Calculated properties

formula & symmetry & case & functional & result & experiment \\
\hline
CaZn2GaSi & I-4m2 & Cd substituting for Ga, 1 in 5 & MACE-MPA-0 (machine-learned potential) & substitution energy 0.44 eV & - \\
tellurium trioxide & C2/m, no. 12 & - & TASK & theoretical band gap 3.70 eV & TeO3 (VF3-type rhombohedral (phase I, beta-TeO3), R-3c): band gap = 3.25 eV (powder) \\